Computed values

r2SCAN, at 300 K with vibrations run on Th6Mn23-type Fe23Zr6 (Fm-3m, #225) finished: volume at 300 K with vibrations by r2SCAN = 14.12 Å³ per atom; vs lab value: volume 13.77 Å³/atom (diffraction)
HSE06 run on W2BaLi2O8 (C2/c, #15) finished: calculated least direct gap = 6.64 eV, calculated band gap with spin-orbit coupling = 6.57 eV
r2SCAN+D4 run on Mo6W (01-12) surface (R-3m, #166) finished: work function = 3.60 eV
r²SCAN run on Cu2BN (R3m, #160) finished: density = 5.39 g/cm³, energy above competing phases = 244 meV/atom, cohesive energy = 5.14 eV/atom, states at Fermi level = 0.17 per eV per atom
r2SCAN+rVV10 run on PtGeTe (P213), (302) surface finished: surface energy = 1.27 J/m2
r²SCAN run on PdAs2O6 (P-31m) finished: largest atomic moment = 1.36 μB, magnetisation = 0.00 T, lead of parallel spins over the best other order = -48.8 meV per magnetic atom; vs lab value: ordered moment 1.92 μB (for Pd, 5 K, neutron powder diffraction)
r2SCAN0 run on Rb2KBa2W2O8(AsO4) (P-1) finished: calculated least direct gap = 6.58 eV, density = 4.54 g/cm³, energy above competing phases = 40 meV/atom
r²SCAN run on GaCs2O2 (Ibam, #72), wavelength: 555, thickness: 200 finished: least plasma energy over polarisations = 1.00 eV, ratio of the second-greatest to the greatest of the three principal plasma energies = 0.64, width of the clear window above the lowest plasmon = 4.69 eV, reflectance at 555 nm = 1 %, plasmonic quality −ε1/ε2 at 555 nm = 0.00, lightness L* = 14
r2SCAN, from the optical spectrum run on Bi3Na (Pmmm, #47) finished: plasma energy of the free electrons = 7.11 eV
Boltzmann equation in r2SCAN run on LaOS (Cmce, #64) finished: share of the lattice thermal conductivity that is tunnelling between modes at 300 K by the Boltzmann equation in r2SCAN = 4.37 %, ratio of the best direction's lattice thermal conductivity to the worst's at 300 K by the Boltzmann equation in r2SCAN = 1.84, lattice thermal conductivity in its worst direction at 300 K by the Boltzmann equation in r2SCAN = 3.84 W/(m K), mean width of the phonons, as a share of their frequency, at 300 K by the Boltzmann equation in r2SCAN = 2.03 %, mean lattice thermal conductivity at 300 K by the Boltzmann equation in r2SCAN = 5.94 W/(m K)
r²SCAN run on K2PrSbS4 (C2) finished: density = 3.51 g/cm³, energy above competing phases = 35 meV/atom
HSE06 run on SnIn3Cu3Ni4Zr4 (R3m, #160) finished: density = 8.42 g/cm³, energy above competing phases = 37 meV/atom
Boltzmann equation in r2SCAN+U run on Rh3Pt3Co4Mg3Cu13O26 (R3, #146), temperature: 300, grain: 50 finished: mean lattice thermal conductivity at 300 K by the Boltzmann equation in r2SCAN+U = 26.34 W/(m K), lattice thermal conductivity in its worst direction at 300 K by the Boltzmann equation in r2SCAN+U = 23.95 W/(m K), ratio of the best direction's lattice thermal conductivity to the worst's at 300 K by the Boltzmann equation in r2SCAN+U = 1.30, mean width of the phonons, as a share of their frequency, at 300 K by the Boltzmann equation in r2SCAN+U = 0.81 %, mean lattice thermal conductivity in r2SCAN+U at 300 K in grains of 50 nm = 6.0 W/(m K)
r²SCAN run on In2ZnCo (100) surface (P4_2/mnm, #136), no spin finished: work function = 4.15 eV
r²SCAN run on CuNaS2 (C2/m, #12) finished: shear modulus = 13 GPa, Young's modulus = 35 GPa
r²SCAN run on MnNi2SeS2 (P6_3/mmc, #194) finished: volume = 15.7 Å³/atom
GGA-PBEsol run on Ac2Ag3Al5 (P4mm) finished: shear modulus = 38 GPa, Young's modulus = 98 GPa
r2SCAN+rVV10 run on YPdGe2 (Cmcm) finished: net moment = 0.00 μB/atom
r²SCAN run on CsRuC3N3 (R3m, #160) finished: electronic permittivity by r2SCAN = 3.93
r²SCAN run on Rh3Ir5Sb8Se6S2 (P1) finished: volume = 20.1 Å³/atom
r²SCAN run on AgCu7P16 (P1, #1), temperature: 300 finished: lattice thermal conductivity along c at 300 K by the Boltzmann equation in r2SCAN = 0.92 W/(m K)
r2SCAN+rVV10 run on Ga2NiCo (Fm-3m, #225) finished: net moment = 0.34 μB/atom
r²SCAN run on CdAg2SiS4 (I-42m, #121) finished: energy of formation = -0.56 eV/atom
r2SCAN, with independent particles run on WSc2C2N (P-3m1, #164), gap: HSE06, wavelength: 248, period: 100, width: 30, height: 150 finished: film's refractive index n at 248 nm = 2.91, film's extinction coefficient k at 248 nm = 2.02